At the PBEsol level, ZrSnO₄ in P4̄2₁m (2 + 2 superlattice) shows a mean κ_lat (T = 300 K) of 16.84 W/mK, an in-plane (⊥ c) lattice thermal conductivity at room temperature of 15.74 W/mK, a c-axis κ_lat at room temperature of 19.03 W/mK and a directionally averaged lattice thermal conductivity at room temperature without isotope scattering of 17.16 W/mK. According to r2SCAN, In5P4Sb in Cm has a CBM effective mass of 0.05 m0. At the r2SCAN level, KAg2Sb in Fm-3m shows a DOS within ~0.2 eV of EF of 0.112 states/eV per atom. When CaO (Fm-3m) at ambient pressure is measured, the volume is 13.91 Å³/atom (diffraction). At the SCAN+rVV10 level, rock-salt CaO in Fm-3m (at 12 GPa) shows a V/N of 12.6 A^3/atom. In the lab, unstrained KNbO3 (Amm2) shows a static permittivity of 700 (293 K, approximate value). According to r2SCAN, rhombohedral potassium niobium oxide (+2% biaxial strain in the (11-20) plane, other dimensions held) has a static relative permittivity of 22.7. According to HISS, TaMo₅ in Cmmm (remark: without LO-TO splitting) has an ω_max(Γ) of 305 cm⁻¹. At the PBEsol level, Rb₂SICl₃Br₂ in Fmm2 shows a CBM effective mass of 0.41 m0. At the PET-OMat-S (machine-learned potential) level, Mo₄Si₂CN in P3̄m1 shows a ΔEf of -0.17 eV atom⁻¹. At the MS0 level, SrPb₂Te₃ in P3̄m1 shows a ΔEf of -0.84 eV atom⁻¹. At the HSE06 level, BaCa₄Cd in P4/mmm (-1.5% biaxial strain in the (001) plane) shows a DOS within ~0.2 eV of EF of 0.993 states/eV per atom and an average in-plane normal stress (+ tensile, − compressive) of -0.208 GPa. According to HISS, Be2SSe in I-42d (at 12 GPa) has a theoretical Eg of 3.88 eV. According to HSE06, copper(II) oxide (CuO) in F4̄3m (+1.2% uniaxial strain along [110]) has a DOS within ~0.2 eV of EF of 0.824 states/eV per atom, a mean magnitude of the group velocity on the Fermi surface of 3.950 10⁵ m/s, an E_strain of 0.212 meV/atom and a uniaxial stress (tension positive) of 0.229 GPa. At the SCAN level, YScInN₃ in Imm2 (remark: doubtful) shows a hole conductivity effective mass (directional harmonic mean) of 0.625 m0. According to optB86b-vdW, Ti4CuAl3 in P4/mmm has a V/N of 15.5 A^3/atom. At the PBEsol level, Sr₃Sc₂O₆ in I4/mmm (-2.4% biaxial strain in the (001) plane) shows a V/N of 14.3 A^3/atom. At the PET-MAD-S 1.6 (machine-learned potential) level, LaMg₂Zn₂ in I4/mmm (remark: without LO-TO splitting) shows an ω_max(Γ) of 273 cm⁻¹. At the r2SCAN level, ScNbO4 in C2/c shows a static relative permittivity of 28.5. According to LDA, CsKH₂Br₄ in I422 (remark: without LO-TO splitting) has an ω_max(Γ) of 1166 cm⁻¹. At the r2SCAN level, WCuAl in Imma (on the lattice of TaCuAl) shows a DOS within ~0.2 eV of EF of 0.310 states/eV per atom, a direction-averaged Drude plasma frequency of 3.122 eV and a ρ × λ (directional average) of 24.36 10⁻¹⁶ Ω m². According to TPSS, Ti₃Mo₃Ge₂Si in P6̄2m has a DOS within ~0.4 eV of EF of 0.770 states/eV per atom. According to PET-OMat-S+D3(BJ) (machine-learned potential), Sr3Mg2Cu2As4 in P-3m1 has a B0 of 57 GPa. At the r²SCAN+rVV10+SOC level, BaSrSn4As4 in P2/m shows a V/N of 28.3 A^3/atom. According to r2SCAN, MgZnGa₄O₈ in R3m has a CBM effective mass of 0.27 m0. According to HSE06, Y2Se3 in C2/c has a theoretical Eg of 2.13 eV.